Computed values

Q: What does GGA-PBE give for rhombohedral SO3 (R-3c, No. 167)?
A: The V/N is 8.1 Å^3/atom.
In the lab, SO3 (Pna21) shows a volume of 14.49 Å³/atom (diffraction).

Task: estimate the WC result for Sr6CaLa7 (Pm).
Answer: V/N 40.3 Å^3/atom

Task: estimate the PET-OMat-S (machine-learned potential) result for TaMoCN (P3m1).
Answer: V/N 10.8 Å^3/atom

Task: estimate the GFN1-xTB (tight binding) result for SiSn (Cm).
Answer: V/N 27.1 Å^3/atom

Q: What does SevenNet-0 (machine-learned potential) give for trigonal AuCuSn2 (P-3m1, No. 164)?
A: The V/N is 21.3 Å^3/atom.

Task: estimate the GGA-PBE result for monoclinic Cd3Mn2ZnO6 (Cm, No. 8).
Answer: V/N 15.0 Å^3/atom

Task: estimate the WC result for rhombohedral ScIn2GaO6 (R3, No. 146).
Answer: V/N 11.9 Å^3/atom

Q: What does PET-OMat-S+D3(BJ) (machine-learned potential) give for cubic ordered Zn0.75Cd0.25S (P-43m, No. 215)?
A: The V/N is 20.8 Å^3/atom.

Q: What does GGA-PBE give for trigonal W2Ag (P-3m1, No. 164)?
A: The V/N is 16.5 Å^3/atom.

Q: What does GGA-PBEsol give for orthorhombic ordered Hf0.5Ti0.5O2 (P21212, No. 18)?
A: The V/N is 11.1 Å^3/atom.

Task: estimate the MACE-MPA-0 (machine-learned potential) result for monoclinic LuTaO4 (P2/c, No. 13).
Answer: V/N 12.6 Å^3/atom
In the lab, it shows a volume of 11.92 Å³/atom (diffraction).

Task: estimate the r²SCAN result for Cu3Sn (P63/mmc).
Answer: V/N 14.1 Å^3/atom
In the lab, Cu3Sn (Cmcm) shows a volume of 14.29 Å³/atom (293 K, diffraction).

Task: estimate the PBE+D3(BJ) result for monoclinic ordered Sb2Se1.5Te1.5 (Pm, No. 6).
Answer: V/N 29.2 Å^3/atom

Q: What does GGA-PBE give for Li4GeS4 (Cmcm)?
A: The V/N is 19.0 Å^3/atom.
As measured, Li4GeS4 (Pnma) has a volume of 18.59 Å³/atom (diffraction).

Task: estimate the SevenNet-l3i5 (machine-learned potential) result for tetragonal LaSi2TaO8 (I-4m2, No. 119).
Answer: V/N 12.0 Å^3/atom

Task: estimate the GGA-PBEsol result for ZrTiSn2 (Pmn21).
Answer: V/N 21.0 Å^3/atom

Task: estimate the revPBE result for cubic Si7C (P-43m, No. 215).
Answer: V/N 17.8 Å^3/atom

Task: estimate the MACE-MPA-0 (machine-learned potential) result for monoclinic Fe6Ni2As3P (Pm, No. 6).
Answer: V/N 12.2 Å^3/atom

Q: What does MACE-MPA-0+D3(BJ) (machine-learned potential) give for monoclinic NaLiNb2Br12 (Pc, No. 7)?
A: The V/N is 29.2 Å^3/atom.

Task: estimate the LDA result for monoclinic Sr2Pb2Bi2AsCl3 (Cm, No. 8).
Answer: V/N 29.6 Å^3/atom

Task: estimate the SevenNet-0 (machine-learned potential) result for orthorhombic Nb2SbO7F (Amm2, No. 38).
Answer: V/N 12.7 Å^3/atom

Q: What does GGA-PBEsol give for MgCdTe2 (P3m1)?
A: The V/N is 33.8 Å^3/atom.

Task: estimate the GGA-PBE result for MnTe2 (Pa-3) (remark: doubtful).
Answer: V/N 25.9 Å^3/atom

Task: estimate the GGA-PBEsol result for WN (P63mc).
Answer: V/N 11.6 Å^3/atom
When WN (P-6m2) is measured, the volume is 10.23 Å³/atom (diffraction).

Task: estimate the GGA-PBEsol result for tetragonal ordered Ga0.2Al0.8P (I-4, No. 82).
Answer: V/N 20.4 Å^3/atom

Task: estimate the SevenNet-l3i5 (machine-learned potential) result for orthorhombic PtF4 (Fdd2, No. 43).
Answer: V/N 13.7 Å^3/atom
As measured, it has a volume of 12.71 Å³/atom (293 K, diffraction).

Q: What does LDA give for Al2AsP (P21/m)?
A: The V/N is 21.8 Å^3/atom.

Q: What does AM05 give for orthorhombic ordered CdSe0.5S0.5 (Pmn21, No. 31)?
A: The V/N is 26.9 Å^3/atom.

Task: estimate the GGA-PBEsol result for cubic ordered Cs0.75K0.25F (Pm-3m, No. 221).
Answer: V/N 24.9 Å^3/atom

Task: estimate the PET-MAD-S 1.6 (machine-learned potential) result for monoclinic ordered GaP0.8As0.2 (Cm, No. 8).
Answer: V/N 20.7 Å^3/atom

Q: What does LDA give for rhombohedral In2S3 (R-3m, No. 166)?
A: The V/N is 21.0 Å^3/atom.
Measurements on In2S3 (R-3c) find a volume of 21.83 Å³/atom (diffraction).

Task: estimate the SevenNet-l3i5 (machine-learned potential) result for Hf2SiGeO8 (C222).
Answer: V/N 12.0 Å^3/atom